First-principles data

Compound & Space group & System & measured & Theory & Result \\
\hline
CoNi2Cu & R3m & -1.2% uniaxial strain along [11-20] & - & DFT-PBE & V/N 11.1 Å3/atom \\
PtCu & Pm-3m & - & - & PET-OMat-S (machine-learned potential) & relative total energy (Amm2 phase taken as zero) -135.5 meV/atom \\
NaBr & Pm-3m & - & NaBr (Fm-3m): volume = 26.65 Å³/atom (305 K, diffraction) & revPBE & V/N 27.4 Å3/atom \\
ordered Ge0.5Si2.5N4 & Pm & biaxially strained by -2% in the (001) plane & - & PET-OMat-S (machine-learned potential) & V/N 10.7 Å3/atom \\
InPbS & R-3m & external pressure of 1 GPa & - & DFT (LDA) & V/N 26.4 Å3/atom \\
TiTaCN & R3m & - & - & SevenNet-l3i5 (machine-learned potential) & V/N 10.5 Å3/atom \\
AlN & - & biaxially strained by +3% in the (0001) plane & unstrained AlN (2H, P63mc): band gap = 6.05 eV (direct) & PBE0@PBE & calculated bandgap energy 5.60 eV \\
Si2C3 & R3m & - & - & r2SCAN+rVV10 & ΔE_f 0.51 eV per atom \\
CoNiGeSi & Pmn21 & biaxially strained by -3.6% in the (001) plane & - & DFT-PBEsol & N(E) within ~0.2 eV of E_F 0.408 states/eV per atom \\
TiNbN2 & P-6m2 & +3% uniaxial strain parallel to [0001] & - & PET-OMAD-S (machine-learned potential) & ΔE vs. the undeformed cell 12.44 meV/atom; stress along the uniaxial loading direction (positive for tension) 13.62 GPa \\
ordered CuGa0.5Al0.5O2 & P-3m1 & - & - & DFT (LDA) & conduction-band effective mass 0.52 m0 \\
CaPbTi2O5S & Amm2 & - & - & DFT-HSE06 & calculated smallest valence-to-conduction band gap at the same k-point 3.045 eV \\